Computed values

Formula	Symmetry	Case	measured	Theory	E_f [eV atom⁻¹]
Cr3KO6	C2/m, no. 12	-	-	r2SCAN+U	-2.17
CuNaRb2Cl6	I4/mmm, no. 139	without spin polarization	-	r2SCAN+rVV10	-1.59
Pt2PdCo2	P4_12_12, no. 92	-	-	r2SCAN	-0.07
SnTaRu2	I4/mmm, no. 139	-	-	r2SCAN	-0.32
Mn2CrK3P3	Cmme, no. 67	-	-	r2SCAN	-0.61
UO2(OH)	Cm	-	-	r2SCAN+rVV10	-2.66
MnTe	F-43m	-	MnTe (P63/mmc): formation enthalpy -26.6 kcal/mol, or -0.577 eV/atom (298 K, calorimetry)	r2SCAN	-0.59
TiThBa2O6	Fm-3m, no. 225	-	-	HSE06	-3.30
Tl2Te3	C2/c, no. 15	-	formation enthalpy -90.2 kJ/mol (at 298 K, by electromotive force measurements)	r2SCAN	-0.23
C2H4N3S2Cl	P-1, no. 2	-	-	r2SCAN+D4	-0.24
TiLi4S4	C2, no. 5	-	-	r2SCAN+rVV10	-1.47
SrCrHO2	Ama2	-	-	r2SCAN	-2.11
CoF3	R-3c, no. 167	-	formation enthalpy -790 kJ/mol (298 K)	r2SCAN+rVV10	-2.18
gamma-WFe2O6	-	-	-	r2SCAN+U	-1.91
Sn2IrOsNb2	R3m, no. 160	-	-	r2SCAN	-0.37
CrOF2	C2/c, no. 15	-	-	r2SCAN+U+rVV10	-2.42
As2O3	Cc, no. 9	-	As4O6 (monoclinic, P21/c): formation enthalpy -313 kcal/mol (298 K)	r2SCAN+rVV10	-1.29
FeMnLiF6	P321, no. 150	-	-	r2SCAN+U	-2.88
AgB3O5	C2	-	-	r2SCAN+rVV10	-2.10
ZrCuTlS3	Cmcm, no. 63	-	-	r2SCAN	-1.18
LaGd(NH2)6	R-3	-	-	r2SCAN+rVV10	-0.65
AlBO3	Pna21	-	-	r2SCAN	-2.90
Pa2Rh2Sn	P4/mbm	-	-	r2SCAN	-0.85
BiBa2F	I4/mmm, no. 139	-	-	r2SCAN	-2.24
Mn2Bi2Te5	P-3m1, no. 164	-	-	r2SCAN	-0.38
Ni4EuSrP4	P4/mmm, no. 123	-	-	r2SCAN	-0.92
Zr4Sb2H	I4mm, no. 107	-	-	r2SCAN	-0.75
Mg4BaGeSi2	P4/mmm, no. 123	-	-	r2SCAN	-0.40
CaO6	C2/m	-	-	r2SCAN	-0.73
ZrNa2O3	C2/m, no. 12	-	ZrNa2O3 (C2/c): formation enthalpy -1686 kJ/mol (powder, 298.15 K, hydrofluoric-acid solution calorimetry)	r2SCAN+rVV10	-2.85
CuY2NaS4	C2/m, no. 12	-	-	r2SCAN	-1.84
MnBO3	R-3, no. 148	-	-	HSE06	-2.15